DFT results

monoclinic ordered Zr0.5Ti0.5NiSi2 [Pm], +1.5% biaxial strain in the (010) plane by DFT-LDA → volume 13.4 Å^3/atom
tetragonal SnRuSr2O6 [P4/mmm], at 5 GPa by r2SCAN meta-GGA → volume 12.5 Å^3/atom
trigonal CuNa2Br3 [P-3m1] by PET-MAD-S 1.6 (machine-learned potential) → volume 23.5 Å^3/atom
NaYO2 [R-3m] by GGA-PBEsol → volume 13.7 Å^3/atom [observed: NaYO2 (C2/c): volume = 13.62 Å³/atom (diffraction)]
tetragonal iridium(IV) oxide [P42/mnm], -1.5% biaxial strain in the (001) plane by DFT-LDA → volume 10.0 Å^3/atom [observed: unstrained IrO2 (P42/mnm): volume = 10.68 Å³/atom (diffraction)]
hexagonal PbSrP [P-6m2] by PET-OMat-S (machine-learned potential) → volume 29.8 Å^3/atom
HfSnO4 [P4/mmm] by r2SCAN meta-GGA → volume 10.8 Å^3/atom
cubic PbCs2GeI6 [Fm-3m] by r²SCAN+rVV10 → volume 44.7 Å^3/atom
rhombohedral Nb5ZrN6 [R32] by PET-OMat-S (machine-learned potential) → volume 11.1 Å^3/atom
orthorhombic AlIn2N3 [Cmc21], +0.75% biaxial strain in the (100) plane by PBEsol+D3 → volume 13.7 Å^3/atom
GaAlPSb [Pmm2] by PET-OMat-S+D3(BJ) (machine-learned potential) → volume 24.3 Å^3/atom
hcp Ni [P63/mmc] by DFT-LDA → volume 10.1 Å^3/atom [observed: Ni (Fm-3m): volume = 10.94 Å³/atom (diffraction)]
orthorhombic HFeO2 [Cmcm], started as Cmcm by GGA-PBEsol → volume 8.2 Å^3/atom [observed: volume = 9.26 Å³/atom (diffraction)]
tetragonal strontium hafnium oxide [P4mm] by PET-OMat-S (machine-learned potential) → volume 14.2 Å^3/atom
orthorhombic Zr3Ge3N8 [Imm2] by r²SCAN+D3(BJ)-ATM → volume 12.2 Å^3/atom
tetragonal Re2GaCsO6 [P4/mmm], -1% biaxial strain in the (001) plane by GGA-PBEsol → volume 13.1 Å^3/atom